* BaAgAlF6 [P312, no. 149]: TPSS (remark: doubtful: it includes the strain energy of another functional's geometry) energy of formation -3.1 eV/atom
* CaRuNi3O8 [R-3m, no. 166], lattice fixed to that of BaRuNi3O8: SOGGA11 net moment 0.3 μB/atom
* PdIn [P6/mmm, no. 191]: WC density of states within about 0.2 eV of the Fermi level 0.421 states/eV per atom
* Nb2Mn3Au [P63/mmc, no. 194]: DFT-r2SCAN energy of formation 0.1 eV/atom
* Mg2Sc2Pt3 [R-3m], +3% biaxial strain in the (0001) plane: WC density of states within about 0.2 eV of the Fermi level 0.573 states/eV per atom
* beta-Li3PO4 [Pmn21], -1% uniaxial strain along [100]: TPSSh calculated smallest direct gap 7.429 eV; vs lab value: unstrained Li3PO4 (Pnma): optical gap = 8.37 eV (single crystal, 78 K, optical absorption edge at K = 100 cm-1)
* Tl2SnF2Cl4 [C2/m, no. 12], +2% biaxial (001) strain at constant perpendicular cell length: r2SCAN+rVV10 mean distance to the nearest neighbour 2.397 Å, shortest distance from Tl to its first shell of neighbours 2.914 Å, longest distance from Tl to its first shell of neighbours 2.914 Å
* Pd5Cu [Cmmm], -0.75% biaxial strain in the (001) plane: DFT-PBEsol calculated band gap 0.0 eV
* Hf3Au3Zn3Al2Ga [P-1, no. 2]: r2SCAN+SOC (remark: doubtful: it includes the strain energy of another functional's geometry) energy of formation -0.4 eV/atom
* GaVO4 [Pnc2, no. 30]: mBEEF volume 10 Å³/atom
* C9H7As3 [P-1, no. 2], at 1 GPa: HSE06+D3(BJ) calculated smallest direct gap 1.182 eV
* C22H24O4 [P-1, no. 2]: DD-r2SCANH calculated smallest direct gap 5.183 eV
* SiN2 [Pa-3, no. 205], under uniaxial strain of -1.2% in the [001] direction: PET-OMat-S (machine-learned potential) energy relative to the unstrained cell 2.249 meV/atom, uniaxial stress, positive in tension -8.123 GPa
* Pb3STeSe [C2/m, no. 12], +2.4% biaxial (100) strain at constant perpendicular cell length: AM05 mean electron mass 0.14 m_e
* Y3Al3Ta2O14 [C2]: DFT-HSE06 calculated band gap 5.0 eV
* C14H14Cl2N2OZn [P-1, no. 2], at 1 GPa: HSE06+D3(BJ) (remark: doubtful: the cell isn't fully relaxed) calculated smallest direct gap 2.698 eV, hole mass (harmonic mean over directions) 1.774 m_e